Simulation summary

1. zirconium nickel phosphide ZrNi₂P₂ (P3̄m1): DFT-LDA (remark: doubtful: it includes the strain energy of another functional's geometry) E_form -1.02 eV per atom
2. Mg1 S2 Se1 Sn2 (I4/mmm): hybrid DFT (HSE06) atomic volume 23.9 Å^3/atom
3. As1 Au2 Ca2 P1 (Cm): DFT (PBEsol) atomic volume 21.4 Å^3/atom
4. cadmium mercury beryllium telluride Cd₃HgBe₂Te₆ (P3m1): hybrid DFT (HSE06) computed bandgap 1.32 eV
5. magnesium silver chloride MgAgCl₃ (R3̄): DFT (PBEsol) lowest zone-center optical phonon frequency (negative if imaginary) 29.69 1/cm, average electronic part of the relative permittivity 3.659, mean long-wavelength refractive index 1.913, optical anisotropy Δn (ne − no) -0.022
6. Si-III, -1% biaxial strain in the (001) plane: SCC-DFTB (tight binding) atomic volume 18.2 Å^3/atom; vs experiment: unstrained Si (Ia-3): volume = 18.26 Å³/atom (diffraction)
7. Sc4Ru (I4/m): DFT (PBEsol) atomic volume 20.7 Å^3/atom
8. manganese nickel palladium sulfide MnNiPdS₆ (P312): r2SCAN+rVV10 (remark: not the ground state) maximum site-projected spin moment 3.006 μ_B
9. rubidium mercury selenide Rb₂HgSe₂ (I4/mmm), on the lattice of K2HgSe2: DFT (PBEsol) ε(0) 5.9
10. NaCl-type SnTe: PBE0 (remark: doubtful: the run may have ended in a false, metastable or unconverged electronic or spin state) computed bandgap 0.56 eV; vs experiment: band gap = 0.3 eV (rock-salt, 0 K, direct)
11. MgCdPbZnSe4 (I-4), +2% uniaxial strain along [110], other dimensions held: DFT (r2SCAN) (remark: without LO-TO splitting) highest-frequency Γ mode without LO–TO splitting 259 1/cm
12. L12 TiRh₃: hybrid DFT (HSE06) E_form -0.79 eV per atom
13. Al3 As2 Cd3 Sb1 Se3 (Cm): DFT (r2SCAN) average distance between As and its 4 nearest neighbours 2.516 Å, average distance between Sb and its 4 nearest neighbours 2.685 Å
14. Bi1 P1 Sc2 (P6₃/mmc), at 2 GPa: DFT (PBEsol) mean density of states in a window of roughly ±0.2 eV centred on EF 0.650 states/eV per atom
15. Cd2 Se1 Te2 Zn1 (I4̄m2): Stillinger-Weber (force field) G_VRH 22.57 GPa, aggregate Young's modulus Y (VRH) 58.67 GPa, stiffness matrix element C11 82.40 GPa, stiffness matrix element C12 28.02 GPa, stiffness matrix element C13 36.22 GPa, stiffness matrix element C33 72.96 GPa
16. AgLiIn2Se4 (I-4): PBE0+SOC atomic volume 27.2 Å^3/atom